Simulation summary

Nb4Hf2B2C3 (C2, monoclinic) / PET-OMat-S (machine-learned potential) / bulk modulus K: 202 GPa
Hf3Ti3N4O6 (Amm2) / MACE-MPA-0+D3(BJ) (machine-learned potential) / bulk modulus K: 167 GPa
NiAl3 (Pm-3m, cubic) / PBE / bulk modulus K: 111 GPa
Al2In3As2Sb3 (Imm2, orthorhombic) / PBE / bulk modulus K: 46 GPa
InSbSe3 (R3m, rhombohedral) / PBE+D4 / bulk modulus K: 39 GPa
CoAgAl2 (P4/mmm) / PET-OMat-S (machine-learned potential) / bulk modulus K: 116 GPa
Al2Ga3As4P (Cm, monoclinic) / GFN1-xTB (tight binding) / bulk modulus K: 63 GPa
AlLuLa2O6 (C2/m, monoclinic) / SevenNet-0 (machine-learned potential) / bulk modulus K: 155 GPa
PtSnS2Se2 (Pm, monoclinic) / PET-MAD-S 1.6+D3(BJ) (machine-learned potential) / bulk modulus K: 43 GPa
InAl3As4 (P-43m, cubic) / PET-MAD-S 1.6 (machine-learned potential) / bulk modulus K: 64 GPa
Mg2Zn2SiGeO8 (Imm2) / SevenNet-l3i5 (machine-learned potential) / bulk modulus K: 171 GPa
InAlAg2O4 (P-31m, trigonal) / MACE-MPA-0 (machine-learned potential) / bulk modulus K: 132 GPa
Zn6PrLaSi4 (P6/mmm, hexagonal) / PET-OMat-S (machine-learned potential) / bulk modulus K: 77 GPa
Pb2Sb3AsO12 (P312, trigonal) / SevenNet-l3i5 (machine-learned potential) / bulk modulus K: 95 GPa
L12 Au3Pt (Pm-3m, cubic) / EAM (force field) / bulk modulus K: 141 GPa
gold / PBE / bulk modulus K: 126 GPa; vs measured: bulk modulus 167 GPa (fcc, ultrasonic)